Calculated properties

HInO2 (space group Pmn21, orthorhombic), (100) slab, film thickness 13.3 Å
functional: HSE06@PBE
calculated min. direct gap: 3.117 eV
experimental value: HInO2 (Pmn21): optical gap 3.7 eV (at an unstated temperature, by diffuse reflectance, on a powder)

GeSi3 (space group P3m1, trigonal), neutral point defect H_{i}, 48-atom supercell, Si-rich conditions
functional: r2SCAN meta-GGA
remark: doubtful: it includes the strain energy of another functional's geometry
E_f: 1.80 eV

GeSb2STe3 (space group R3m), sheet, 1 layer
functional: DFT-LDA
remark: doubtful
electron affinity χ: 5.07 eV

cristobalite-type BAsO4 (space group I-4)
functional: HSE06@PBE
calculated min. direct gap: 6.888 eV

Ge2Si (space group C2/m), (100) surface, 5.9 Å film, hydrogen-capped
functional: HSE06@PBE
E_vac − E_VBM: 4.88 eV

Pt (space group Fm-3m), (001) surface, 13.9 Å film
functional: rVV10
density of electronic states g(E) within roughly 0.2 eV on either side of the Fermi level: 1.961 states/eV per atom

Al2Ga2O8Si (space group Cm, monoclinic)
functional: SevenNet-0 (machine-learned potential)
Voigt–Reuss–Hill shear modulus: 84.38 GPa
E_VRH: 216.7 GPa
ν_VRH: 0.284
longitudinal wave velocity of the polycrystalline aggregate: 8.052 km s⁻¹
polycrystalline transverse sound velocity: 4.421 km s⁻¹
θ_D^el: 673.5 K

AgCuNa2O4 (space group P-1, triclinic), point defect N_{O} (site 2 of 2), 1 of 12 replaced
functional: revPBE+D3
M_tot per cell: 1 μB
largest single-site spin moment (m_max): 0.862 μB

CdHgS2Se2Zn2 (space group Pm, monoclinic), point defect In_{Hg}, 1 of 4 replaced
functional: r2SCAN meta-GGA
calculated maximum bandgap in the neighbourhood of the Fermi energy: 0.866 eV
calculated occupied-unoccupied gap: 0.000 eV

sodium sulphide (space group Pnma, orthorhombic)
functional: DFT (PBE)
a-axis lattice constant: 7.163 Å
lattice constant b: 4.328 Å
c lattice constant: 8.401 Å
density ρ: 1.990 g/cm^3
average nearest-neighbor distance ⟨d_NN⟩: 2.793 Å
separation of the closest pair of atoms: 2.755 Å
experimental value: Na2S (cubic, Fm-3m): density 1.856 g/cm³ (287 K)

NiNbO4 (space group P2/c)
functional: optB88-vdW
magnetic moment per atom: 0.17 μ_B/atom

lithium antimonide (space group P63/mmc, hexagonal), (11-20) slab, film thickness 11.4 Å
functional: DFT-LDA
E_vac − E_VBM: 4.40 eV
experimental value: Li3Sb (α, Na3As type, P63/mmc): ionisation energy 3.9 eV (photoemissive threshold)